According to r2SCAN+SOC, orthorhombic TiV₂Ga₃ [Cmmm] (-1.2% strain applied along the [010] axis) has an electronic density of states near the Fermi level (within about 0.2 eV) of 0.481 states/eV per atom, an energy relative to the unstrained structure of 0.768 meV/atom and an axial stress under uniaxial loading (tensile positive) of -1.374 GPa.
According to HSE06, Ta2Pd [P4/nmm] has an electronic density of states near the Fermi level (within about 0.2 eV) of 0.664 states/eV per atom.
According to BEEF-vdW, orthorhombic WSi₂C₃ [Imm2] (+1.5% strain applied along the [001] axis) has an electronic density of states near the Fermi level (within about 0.2 eV) of 0.421 states/eV per atom, an energy relative to the unstrained structure of 1.797 meV/atom and an axial stress under uniaxial loading (tensile positive) of 3.488 GPa.
At the LDA level, hexagonal NaRh₃B [P6/mmm] (constrained to the NaPt₃B lattice) shows an electronic density of states near the Fermi level (within about 0.2 eV) of 1.129 states/eV per atom.
At the optB86b-vdW level, orthorhombic Mo₂Al [Cmcm] shows an electronic density of states near the Fermi level (within about 0.2 eV) of 0.576 states/eV per atom.
According to LAK, PtCoO₂ delafossite (at 15 GPa) has an electronic density of states near the Fermi level (within about 0.2 eV) of 0.112 states/eV per atom.
According to PBEsol+SOC, orthorhombic WRuCoPt [Pmmm] has an electronic density of states near the Fermi level (within about 0.2 eV) of 0.782 states/eV per atom, a largest local spin magnetic moment μ_spin of 0.473 μ_B and a maximum absolute m_orb over all atomic sites of 0.008 μ_B.
At the M06-SX level, YPt2Li [I4/mmm] shows an electronic density of states near the Fermi level (within about 0.2 eV) of 0.238 states/eV per atom and a Fermi-surface average of v_F of 10.17 10⁵ m/s.
At the HSE06 level, rutile iridium oxide (sheared by +3.38% between the [100] and [001] axes) shows an electronic density of states near the Fermi level (within about 0.2 eV) of 0.378 states/eV per atom, an energy relative to the unstrained structure of 4.758 meV/atom and a shear component of the stress tensor of 4.309 GPa.
At the LDA level, orthorhombic Ag₈CuNi [Cmmm] shows an electronic density of states near the Fermi level (within about 0.2 eV) of 0.320 states/eV per atom.
According to r²SCAN, cubic MnSn [P2₁3] has an electronic density of states near the Fermi level (within about 0.2 eV) of 0.710 states/eV per atom, a DOS spin polarization near E_F of -42.89 % and a largest local spin magnetic moment μ_spin of 3.858 μ_B.
At the HSE06 level, trigonal Ga₂InSb₂ [P3̄m1] shows an electronic density of states near the Fermi level (within about 0.2 eV) of 0.308 states/eV per atom.
According to GGA-PBEsol, tetragonal ordered TaNbGe₀.₅Si₀.₅ [P4mm] has an electronic density of states near the Fermi level (within about 0.2 eV) of 0.494 states/eV per atom, a direction-averaged Drude plasma frequency of 4.503 eV, a basal-plane Drude plasma energy ħω_p of 5.028 eV, a bare c-axis plasma frequency ω_p,c of 3.203 eV, a ρ × λ (directional average) of 13.60 10⁻¹⁶ Ω m² and a (ρλ)_ab of 11.52 10⁻¹⁶ Ω m².
At the r²SCAN level, C54-titanium disilicide (+2.4% axial strain along [100] at fixed cross-section) shows an electronic density of states near the Fermi level (within about 0.2 eV) of 0.344 states/eV per atom, an energy relative to the unstrained structure of 8.074 meV/atom and an axial stress under uniaxial loading (tensile positive) of 7.331 GPa.
At the PBEsol+SOC level, cubic RuPdSi [F4̄3m] shows an electronic density of states near the Fermi level (within about 0.2 eV) of 0.684 states/eV per atom.
According to LDA, hexagonal LuPtP [P6̄m2] has an electronic density of states near the Fermi level (within about 0.2 eV) of 0.374 states/eV per atom and a Fermi-surface average of v_F of 5.919 10⁵ m/s.
According to r2SCAN+rVV10, monoclinic RuGe₂ [C2/m] (+0.5% strain applied along the [100] axis) has an electronic density of states near the Fermi level (within about 0.2 eV) of 0.166 states/eV per atom, an energy relative to the unstrained structure of 0.345 meV/atom and an axial stress under uniaxial loading (tensile positive) of 1.491 GPa.
At the GGA-PBEsol level, Heusler TaCo₂Al (-2.25% strain applied along the [110] axis) shows an electronic density of states near the Fermi level (within about 0.2 eV) of 0.489 states/eV per atom, a Fermi-surface average of v_F of 2.768 10⁵ m/s, a DOS spin polarization near E_F of 10.81 %, a largest local spin magnetic moment μ_spin of 0.967 μ_B, an energy relative to the unstrained structure of 6.062 meV/atom and an axial stress under uniaxial loading (tensile positive) of -6.314 GPa. Experiment gives unstrained TaCo2Al (Fm-3m) an ordered moment of 0.75 μB (for Co).
According to HSE06, body-centered cubic vanadium (+0.75% strain applied along the [111] axis) (remark: doubtful: the average over energy may be far from the value at the Fermi level itself, and can even change the other way) has an electronic density of states near the Fermi level (within about 0.2 eV) of 1.322 states/eV per atom.
According to GGA-PBEsol, tetragonal ErCoSi [P4/nmm] has an electronic density of states near the Fermi level (within about 0.2 eV) of 2.997 states/eV per atom, a DOS spin polarization near E_F of -82.16 % and a largest local spin magnetic moment μ_spin of 2.571 μ_B.
According to r²SCAN, trigonal Al₂TaC₃ [P3̄m1] has an electronic density of states near the Fermi level (within about 0.2 eV) of 0.281 states/eV per atom.
According to HSE06, rhombohedral NiGeSb [R3̄m] (constrained to the NiSnSb lattice) has an electronic density of states near the Fermi level (within about 0.2 eV) of 0.488 states/eV per atom.
At the r2SCAN+rVV10 level, Ti2ZnN [P63/mmc] (+2.4% uniaxial strain along [1-100]) shows an electronic density of states near the Fermi level (within about 0.2 eV) of 0.456 states/eV per atom, an energy relative to the unstrained structure of 6.218 meV/atom and an axial stress under uniaxial loading (tensile positive) of 6.646 GPa.
At the WC level, Ta3W [Pm-3n] shows an electronic density of states near the Fermi level (within about 0.2 eV) of 1.183 states/eV per atom.